Computed values

Compound  Symmetry  Case  Theory  Remark  Result  experiment
Pd3AuZn  C2/c  -  HSE06 hybrid DFT  -  formation energy from the elements -0.39 eV/atom  -
C5H6O2  P21/c  at 3 GPa  BEEF-vdW  -  volume per atom 8.2 Å3/atom  C5H6O2 (P21/c) at ambient pressure: volume = 9.14 Å³/atom (163 K, diffraction)
HfNbSe4  P-3m1  -  PBEsol+DMFT  -  maximum dynamically screened moment of a d shell in the paramagnetic state 0.240 μ_B; largest instantaneous d-shell magnetic moment 1.718 μ_B; quasiparticle mass enhancement 1.176  -
CrTi2HfC2N2  Cm  Cm order with 54% unlike pairs  r2SCAN meta-GGA  -  volume per atom 10.2 Å3/atom  -
Cu2ZnSiSSe3  Cc  -  GW (G₀W₀@HSE06)  -  theoretical band gap 1.74 eV  -
Hf4Cr2IrRh  P4/mmm  -  GGA-PBEsol  -  ρ 14.15 g/cm³; average nearest-neighbor distance ⟨dNN⟩ 2.755 angstrom; lattice parameter a 3.190 angstrom; unit cell dimension c 12.84 angstrom; average Hf-site bond length (14 nearest neighbors) 2.952 angstrom  -
VCu  Pm-3m  on the lattice of VRu  HSE12  -  bulk modulus 150 GPa  -
AgHF2  P6_3/mmc  -  SevenNet-0 (machine-learned potential)  -  elastic constant C44 3.33 GPa; polycrystalline Poisson's ratio ν (Hill average) 0.447; isotropic aggregate VP 3.127 km s⁻¹; polycrystalline shear wave velocity 0.972 km s⁻¹; Debye temperature (elastic) 135.2 K  -
AgInS2  Amm2  -  optPBE-vdW  doubtful: it includes the strain energy of another functional's geometry  formation energy from the elements -0.43 eV/atom  -
cubic perovskite BaFeO3  -  -2.4% uniaxial strain along [111]  r2SCAN meta-GGA  -  volume per atom 12.1 Å3/atom  unstrained BaFeO3 (R3m): volume = 13.08 Å³/atom (293 K, diffraction)
MoMnRuZn  F-43m  -  MACE-MPA-0 (machine-learned potential)  -  bulk modulus 196 GPa  -
IBrCl2  P-1  -  PET-MAD-S 1.6+D3(BJ) (machine-learned potential)  -  volume per atom 32.2 Å3/atom  -
MgZn3O4  Pmc21  -  GGA-PBEsol  -  theoretical band gap 1.21 eV  MgZn3O4 (alloy, P63mc): band gap = 3.83 eV (film, optical absorption)
Pd3Se4  Fd-3m  -  DFT-LDA  -  theoretical band gap 0.00 eV  -
Sn3S5Te  P3m1  -  HSE06+D3(BJ)  -  average DOS within approximately ±0.2 eV of the Fermi level 0.103 states/eV per atom  -
SrCuF4  I4/mcm  -  r2SCAN meta-GGA  -  volume per atom 14.2 Å3/atom  volume = 14.16 Å³/atom (diffraction)